crystal & symmetry & system & theory & remark & volume per atom [Å^3/atom] & measured \\
\hline
MgZnHg2SeTe3 & Pmm2 & - & GGA-PBEsol & - & 31 & - \\
V2AlC MAX phase & P63/mmc & +1.5% uniaxial strain along [1-100] & r²SCAN & - & 12 & - \\
Na$_{2}$Pb$_{2}$S$_{3}$ & C2/m, No. 12 & - & LC-ωPBE & - & 28 & - \\
MgHg$_{2}$Zn$_{3}$S$_{6}$ & P3m1, No. 156 & - & r²SCAN & - & 22 & - \\
CuInAl$_{3}$GaO$_{8}$ & R3m, No. 160 & (0001) biaxial strain, ε = -0.5% & GGA-PBEsol & - & 10 & - \\
Al$_{3}$PAs$_{2}$ & I-4m2, No. 119 & (001) biaxial strain, ε = -2% & r²SCAN & - & 22 & - \\
B$_{2}$NP & Pmn2$_{1}$, No. 31 & [010] axis strained uniaxially by -2.25% & GGA-PBEsol & - & 8 & - \\
SrAl$_{2}$C$_{2}$ & P-3m1, No. 164 & - & LDA & - & 14 & - \\
HfMoS$_{3}$Te & P3m1, No. 156 & (0001) biaxial strain, ε = +0.8% & rVV10 & - & 23 & - \\
OsSi$_{4}$P$_{4}$ & P1, No. 1 & [010] axis strained uniaxially by +1.5% & r²SCAN & - & 17 & - \\
Rb$_{2}$K$_{2}$Sr$_{3}$CaAs$_{4}$ & Fmm2, No. 42 & - & r²SCAN & - & 38 & - \\
Y$_{6}$Zn$_{3}$AlGa$_{2}$ & Immm, No. 71 & - & SevenNet-l3i5 (machine-learned potential) & - & 23 & - \\
Ge7Si3 & R3m & +2.4% biaxial strain in the (11-20) plane & HSEsol & - & 22 & - \\
ScRuPtSn & I-4m2 & - & LDA & - & 16 & - \\
B$_{5}$P$_{3}$Sb$_{2}$ & R3m, No. 160 & (0001) biaxial strain, ε = +2% & r²SCAN & - & 15 & - \\
NbAu2Zn3 & P4/mmm & - & HSE & - & 16 & - \\
LiSrAs & P6$_{3}$/mmc, No. 194 & - & GGA-PBEsol & - & 23 & LiSrAs (Pnma): volume 23.13 Å³/atom (295 K, diffraction) \\
Sr$_{2}$Ca$_{2}$Ru$_{4}$SiGe$_{3}$ & I4mm, No. 107 & (001) biaxial strain, ε = +0.8% & r²SCAN & - & 22 & - \\
LuAl & Pm-3m, No. 221 & [001] axis strained uniaxially by -1.6% & r²SCAN & - & 21 & - \\
Rb$_{2}$CuBr$_{3}$Cl & Amm2, No. 38 & - & r²SCAN & not the ground state & 36 & - \\
ScZrRh$_{6}$ & P4/mmm, No. 123 & - & PET-OMat-S (machine-learned potential) & - & 15 & - \\
LaAlTe$_{2}$ & Pm, No. 6 & [001] axis strained uniaxially by -2.4% & r2SCAN+SOC & - & 29 & - \\
Mg$_{2}$Zn$_{3}$S$_{5}$ & R3m, No. 160 & - & PET-MAD-S 1.6 (machine-learned potential) & - & 21 & - \\
TaCuZn2 & P4/mmm & - & HISS & - & 14 & - \\